DFT results

## BiSbSe2Te [R3m]
LDA results
compression modulus: 47 GPa
experiment: BiSbSe2Te (alloy, R-3m): bulk modulus = 46.5 GPa (high-pressure X-ray diffraction)

## CuPt-ordered In0.5Ga0.5Sb, (0001) in-plane biaxial strain of +0.75%
PET-OMat-S (machine-learned potential) results
lowest optical phonon frequency at Γ (imaginary shown as negative): 29.29 cm⁻¹

## CaMnN2 [P6_3/mmc, No. 194], (11-20) in-plane biaxial strain of +0.5%
PBE results
lattice constant a: 3.091 Å
c-axis lattice parameter: 10.68 Å
crystal density: 4.642 g/cc
mean nearest-neighbour (NN) spacing: 2.149 Å
smallest first-neighbour distance of manganese: 2.062 Å
longest Mn bond length in the first coordination shell: 2.071 Å

## Sn2SiGeS8 [Pmmm]
PBEsol results
cell volume per atom: 21.0 Å³/atom

## C2Fe3Ga2Nb3 [P-4m2, No. 115]
MACE-MPA-0 (machine-learned potential) results
compression modulus: 192 GPa

## InP4Sc2Y [I4/mmm, No. 139]
PBEsol results
heat of formation: -1.08 eV/atom

## Ti2Co3Al3 [P-4m2], +1.5% biaxial strain in the (001) plane
r2SCAN results
N(E) within ~0.2 eV of EF: 0.902 states/eV per atom

## tetragonal AgInSe2
MACE-MPA-0+D3(BJ) (machine-learned potential) results
remark: without LO-TO splitting
maximum zone-center phonon frequency (no LO-TO splitting): 204 cm⁻¹
experiment: highest zone-centre phonon = 219 cm⁻¹ (single crystal, polarised far-infrared reflectivity at room temperature)

## CHf3N2 [Cmmm, No. 65]
r2SCAN+rVV10 results
N(E) within ~0.4 eV of EF: 0.229 states/eV per atom

## Hf2N5V3 [R-3m, No. 166], under biaxial strain of +1.6% in the (0001) plane, other dimensions fixed
PBEsol results
mean nearest-neighbour (NN) spacing: 2.138 Å
smallest first-neighbour distance of nitrogen: 2.096 Å
longest N bond length in the first coordination shell: 2.235 Å

## Al3PbPd4 [R3, No. 146]
r2SCAN results
cell volume per atom: 16.0 Å³/atom

## PtSSn [P2_13, No. 198]
PBEsol results
average electron effective mass: 1.77 m₀